| compound | space group | system | method | remark | result | measured |
|---|---|---|---|---|---|---|
| KYCuO3 | Imm2 | using the KScCuO3 cell parameters | PBE | - | density of electronic states g(E) within roughly 0.2 eV on either side of the Fermi level 0.146 states/eV per atom | - |
| wurtzite AlSb | P63mc | - | PBE | - | computed band gap 0.95 eV | AlSb (F-43m): band gap 1.62 eV (300 K) |
| Ga3Al2As5 | R3m | - | SevenNet-0 (machine-learned potential) | - | atomic volume 23.7 Å³/atom | - |
| C49 TiSi2 | Cmcm | - | r2SCAN+SOC | doubtful: it includes the strain energy of another functional's geometry | ΔHf -0.55 eV/atom | TiSi2 (Fddd): formation enthalpy -170 kJ/mol (give or take 0.029, by high-temperature calorimetry) |
| ordered Mg0.5Zn0.5F2 | Cmmm | (001) plane strained biaxially by -0.75% | LDA | - | computed minimum direct energy gap 4.997 eV | - |
| fcc Pt | - | - | optB86b-vdW | - | elastic constant C44 72.13 GPa | C44 76.5 GPa (single crystal, 300 K) |
| cubic perovskite BaTiO3 | - | (001) plane strained biaxially by +1.6% | PBE | - | ρ_calc 5.798 g/cm³; nearest-neighbor distance averaged over all atoms 2.187 Å; shortest center-to-vertex distance in the O coordination polyhedron 1.992 Å; longest O–X distance (X = first-shell neighbor) 2.047 Å; out-of-plane strain ε⊥ for the (001) orientation -1.102 % | unstrained BaTiO3 (cubic, Pm-3m): density 6.02 g/cm³ |
| Mg3Co3B4O12 | R3 | - | r2SCAN | - | magnetic moment 0.14 μB per atom | - |
| CaTiO3 | P4mm | - | PBEsol | - | lowest optical phonon frequency at Γ (imaginary shown as negative) 134.3 1/cm | - |
| ordered CuCl0.8Br0.2 | I4/mmm | - | PET-OMat-S (machine-learned potential) | - | lowest optical phonon frequency at Γ (imaginary shown as negative) -61.13 1/cm | - |
| Zn4Si3GeN8 | P1 | - | r2SCAN | - | atomic volume 10.6 Å³/atom | - |
| BaSrHf2O6 | P4/mmm | (001)-plane biaxial strain: +3%, cell clamped out of plane | r2SCAN | - | nearest-neighbor distance averaged over all atoms 2.267 Å; shortest center-to-vertex distance in the O coordination polyhedron 2.040 Å; longest O–X distance (X = first-shell neighbor) 2.129 Å | - |
| yavapaiite-type BaMoP2O8 | - | (001) plane strained biaxially by +1% | PBEsol | - | cell parameter a 8.479 Å; unit cell dimension b 5.319 Å; c 7.699 Å; ρ_calc 4.056 g/cm³; nearest-neighbor distance averaged over all atoms 1.681 Å; shortest center-to-vertex distance in the P coordination polyhedron 1.519 Å | BaMoP2O8 (C2/m): a = 8.211, b = 5.276, c = 7.816 Å (diffraction structure refinement, on the paper's own axes) |
| TiTaO4 | Cmmm | - | PBEsol | - | density of electronic states g(E) within roughly 0.2 eV on either side of the Fermi level 0.539 states/eV per atom; spin polarisation near the Fermi level 37.71 %; maximum local spin moment 0.350 Bohr magnetons | - |
| LaLuTaNbO8 | P2 | -1% biaxial strain in the (010) plane | AM05 | - | effective mass of electrons 2.35 m_e | - |
| CdGeI6 | - | sheet | PBE+rVV10L | - | computed band gap 0.43 eV | - |
| Sc3AlO6 | Cm | - | revTPSS | doubtful: it includes the strain energy of another functional's geometry | ΔHf -3.31 eV/atom | - |
| In6PAs4Sb | Pm | - | r2SCAN | - | ΔHf -0.35 eV/atom | - |
| orthorhombic MgGeN2 | Pna2_1 | ε_[010] = +2%, uniaxial | PBE | - | effective mass of electrons 0.24 m_e | - |
| CdZn2O3 | Cm | (001) plane strained biaxially by +1.2% | PBE | - | computed minimum direct energy gap 0.146 eV | - |
| CaSbSe3 | R-3 | - | PET-OMAD-S+D3(BJ) (machine-learned potential) | - | elastic constant C44 20.63 GPa; VRH Poisson's ratio 0.222 | - |
| PtAs2O6 | P-31m | - | PET-OMat-S (machine-learned potential) | doubtful: the cell is unstable against strain in DFT | elastic constant C11 285.5 GPa; elastic constant C12 153.9 GPa; elastic constant C13 96.92 GPa; elastic constant C33 160.6 GPa; elastic constant C44 3.75 GPa | - |
| Zn2NCl | P3m1 | (0001) plane strained biaxially by +2% | SevenNet-0+D3(BJ) (machine-learned potential) | - | lowest optical phonon frequency at Γ (imaginary shown as negative) 60.16 1/cm | - |
| Mo4N3 | I4/mmm | - | r2SCAN | - | density of electronic states g(E) within roughly 0.2 eV on either side of the Fermi level 0.884 states/eV per atom | - |